compound; space group; system; theory; remark; result; measured
monoclinic Al2NP; Cm; -3% [100] uniaxial strain, lateral dimensions fixed; PBEsol; doubtful: the gap is so narrow that the bands may be crossed or inverted; calculated min. direct gap 0.162 eV; -
rhombohedral Al3GaInN5; R3m; (0001)-plane biaxial strain: +3%, cell clamped out of plane; LDA; -; calculated min. direct gap 1.437 eV; -
rhombohedral ordered Mg0.5Cd0.5O; R-3m; -1% biaxial strain parallel to (0001); HSE06; -; "calculated min. direct gap 3.432 eV; E(ε) − E(0) 2.298 meV per atom; average in-plane stress (tensile positive) -3.043 GPa"; -
orthorhombic YScN2; Pmmn; -; HSE06; -; calculated min. direct gap 1.018 eV; -
CsBe4P3; P4/mmm; at 8 GPa; HISS; -; calculated min. direct gap 1.575 eV; -
rhombohedral ScLuB2O6; R-3; +1% axial strain in the [0001] direction; CAM-B3LYP; -; "calculated min. direct gap 9.938 eV; E(ε) − E(0) 0.488 meV per atom; uniaxial normal stress (compression negative) 1.468 GPa"; -
monoclinic lithium platinate; C2/m; +2.25% axial strain in the [100] direction; HSE06; -; calculated min. direct gap 3.813 eV; unstrained Li2PtO3 (C2/m): band gap 2.3 eV (UV-visible reflectance)
tetragonal AlInCu2Se4; I-4; -; r2SCAN; -; calculated min. direct gap 0.692 eV; -
orthorhombic Al4GaP2As3; Imm2; -; r2SCAN50; -; calculated min. direct gap 4.359 eV; -
rhombohedral Al3In2As2Sb3; R3m; -; HSE06; -; calculated min. direct gap 0.952 eV; -
tetragonal AlCuMg2Se4; I-42m; -; HSE06; -; calculated min. direct gap 2.717 eV; -
trigonal HgCd2SSe2; P3m1; -; PBEsol+D3(BJ); doubtful: the gap is so narrow that the bands may be crossed or inverted; calculated min. direct gap 0.136 eV; -